Simulation summary

r2SCAN+SOC predicts that La2CdSi [Pmmm] has a volume of 27.7 Å³ per atom. Experiment gives RbBe2BO3F2 (R32) an optical gap of 8.18 eV (UV absorption edge). HSE06@PBE predicts that RbBe2BO3F2 [R32] has a calculated smallest direct gap of 7.929 eV. DFT-HSE06 gives K2BaSrI6 [R3] ((0001)-plane biaxial strain: -1.5%) a calculated smallest direct gap of 5.173 eV. AM05 gives WPtCu [P4/nmm] a formation energy of -0.16 eV per atom. r2SCAN+rVV10 predicts that PdSe2F [C222_1] (+3% [100] uniaxial strain, lateral dimensions fixed) has a density of states within about 0.2 eV of the Fermi level of 0.479 states/eV per atom, an energy relative to the unstrained cell of 4.208 meV/atom and a uniaxial stress, positive in tension of 2.347 GPa. DFT-PBEsol gives In7As2Sb5 [R3m] (+1.5% [11-20] uniaxial strain, lateral dimensions fixed) a calculated band gap of 0.00 eV. HSEsol predicts that Al2In2PAsSb2 [Fmm2] (under uniaxial strain of -1% in the [100] direction) has a lowest optical phonon at the zone centre (negative if imaginary) of 63.74 cm⁻¹. rVV10 predicts that Hf2TiSSe5 [P3m1] has an elastic constant C33 of 43.36 GPa, an elastic constant C44 of 11.32 GPa and a Poisson's ratio (Hill average) of 0.239. Stillinger-Weber (force field) predicts that Cd4SSe2Te [Pmm2] (remark: without LO-TO splitting) has a highest zone-center phonon of 364 cm⁻¹. DFT-PBEsol predicts that Be3Zn2Te5 [R3m] has a calculated band gap of 1.60 eV. PBEsol+D3 predicts that Al2In2SnO8 [C2/m] has an energy of mixing from In4SnO8 and Al4SnO8 in the C2/m structure of 8.581 meV/atom. DFT-HSE06 predicts that TiRuSi [I4mm] has a density of states within about 0.2 eV of the Fermi level of 0.399 states/eV per atom and a mean Fermi velocity of 3.666 10⁵ m/s.